Simulation summary

When Na2ZnSnS4 (No. 121) is calculated with PBEsol (remark: without LO-TO splitting), the top zone-centre optical mode is 338 cm⁻¹.
We ran PBEsol on Ta2BeCo3 (R-3m) (remark: without LO-TO splitting) and found that its top zone-centre optical mode is 568 cm⁻¹.
We ran LDA on Cu3Au-type PtCu3 (P = 3 GPa) (remark: without LO-TO splitting) and found that its top zone-centre optical mode is 255 cm⁻¹.
Experiment gives unstrained KNbO3 (orthorhombic perovskite, Amm2) a highest zone-centre phonon of 600 cm⁻¹ (ceramic, 300 K, Raman). We ran r2SCAN on tetragonal perovskite KNbO3 (-4.5% [001] uniaxial strain, lateral dimensions fixed) (remark: doubtful: two programs disagree under PBEsol; without LO-TO splitting) and found that its top zone-centre optical mode is 542 cm⁻¹.
We ran PBEsol on Sc2CuAl3 (No. 166) (remark: without LO-TO splitting) and found that its top zone-centre optical mode is 452 cm⁻¹.
When Mg2Y3Ag (No. 123) is calculated with HSE06 (remark: without LO-TO splitting), the top zone-centre optical mode is 226 cm⁻¹.
We ran r2SCAN on Ta2CrIr (No. 123) (-2.4% (001) biaxial strain) (remark: without LO-TO splitting) and found that its top zone-centre optical mode is 286 cm⁻¹.
When GaAl3P2Bi2 (No. 160) is calculated with PBEsol (remark: without LO-TO splitting), the top zone-centre optical mode is 413 cm⁻¹.
We ran vdW-DF-cx on HgScAu2Si2 (No. 187) (remark: without LO-TO splitting) and found that its top zone-centre optical mode is 333 cm⁻¹.
We ran rVV10 on TiMoS4 (No. 160) (in the unit cell of ZrMoS4) (remark: without LO-TO splitting) and found that its top zone-centre optical mode is 394 cm⁻¹.
When LiAlSiSe4 (No. 82) is calculated with HSE06 (remark: without LO-TO splitting), the top zone-centre optical mode is 425 cm⁻¹.
When CdGaAsSe (No. 160) is calculated with PET-OMat-S (machine-learned potential) (remark: without LO-TO splitting), the top zone-centre optical mode is 231 cm⁻¹.